Simulation summary

Within HSE06, ScCu₂InO₄ [C2/m] is found to have a calculated smallest direct gap of 2.711 eV. Within r²SCAN, BaSrBi₄O₁₂ [P2/m] (keeping the BaSrSb₄O₁₂ lattice) is found to have a calculated smallest direct gap of 2.569 eV. Mg₂CdZnO₄ [Pm] (ε_biax = -1% in the (001) plane) was studied in PBE0@PBE, where its calculated smallest direct gap equals 3.521 eV. Within PBE, cadmium monosulfide [P6₃mc] is found to have a calculated smallest direct gap of 1.063 eV. Experiment gives CdS (sphalerite, F-43m) a band gap of 2.4 eV. KLiNb₂O₆ [R32] was studied in HSE06@PBE, where its calculated smallest direct gap equals 3.822 eV. Within PBE0@PBE, a freestanding sheet of CdBrI (under an in-plane biaxial strain of +0.8%) is found to have a calculated smallest direct gap of 4.334 eV. Na₂LiCo₃O₆ [C2/m] (ε_biax = +3% in the (001) plane) was studied in PBE, where its calculated smallest direct gap equals 0.870 eV. Within HSE06, a freestanding sheet of cadmium dichloride is found to have a calculated smallest direct gap of 5.260 eV. Within mBJ, hafnium zirconate [P4̄m2] (ε_biax = +0.8% in the (001) plane) is found to have a calculated smallest direct gap of 5.436 eV. In₅AlN₆ [Cm] was studied in LDA, where its calculated smallest direct gap equals 0.177 eV. Within LAK, WGe₂SiO₈ [Imm2] (under 4 GPa) (remark: doubtful: the gap is so narrow that the bands may be crossed or inverted) is found to have a calculated smallest direct gap of 0.452 eV. t-hafnium(IV) oxide was studied in r²SCAN, where its calculated smallest direct gap equals 5.378 eV. Experiment gives HfO2 (phase not stated) a smallest direct gap of 5.9 eV. YPtSb [F-43m] was studied in GW (G₀W₀@LDA), where its calculated smallest direct gap equals 0.698 eV. Experiment gives it a band gap of 0.16 eV (high-temperature resistivity). Within PBEsol, AlB3N2P2 [Cm] is found to have a calculated smallest direct gap of 0.676 eV. Within HSE06@PBE, β-NaS [P63/mmc] (+3% biaxial strain in the (0001) plane) is found to have a calculated smallest direct gap of 2.420 eV. Within PBE0@PBE, HfSi₅N₈ [I4̄] is found to have a calculated smallest direct gap of 5.562 eV. Within HSE06, lead zirconate titanate 50/50 [P4mm] (+2.4% equibiaxial strain in (001), other strain components zero) is found to have a calculated smallest direct gap of 3.402 eV. Within PBEsol, CdZn₂Te₃ [P3m1] is found to have a calculated smallest direct gap of 0.817 eV. Within HSE06@PBE, InGaO₃ [R3̄] (ε_biax = -2% in the (0001) plane) is found to have a calculated smallest direct gap of 3.292 eV. In the lab, unstrained InGaO3 (β-Ga2O3 type, C2/m) shows a band gap of 3.3 eV (approximate). A freestanding sheet of molybdenum(IV) selenide was studied in HSE06@PBE, where its calculated smallest direct gap equals 2.081 eV. Within LDA, edgarbaileyite (Hg₆Si₂O₇) (-1.6% uniaxial strain parallel to [100]) is found to have a calculated smallest direct gap of 1.541 eV. Ca₂SnGeF₈ [P4mm] was studied in r²SCAN+rVV10, where its calculated smallest direct gap equals 4.153 eV. tetragonal lead(II) titanate [P4mm] was studied in B3LYP, where its calculated smallest direct gap equals 3.840 eV. K₂Au₂I₃Cl₃ [Fmm2] was studied in WC, where its calculated smallest direct gap equals 0.534 eV.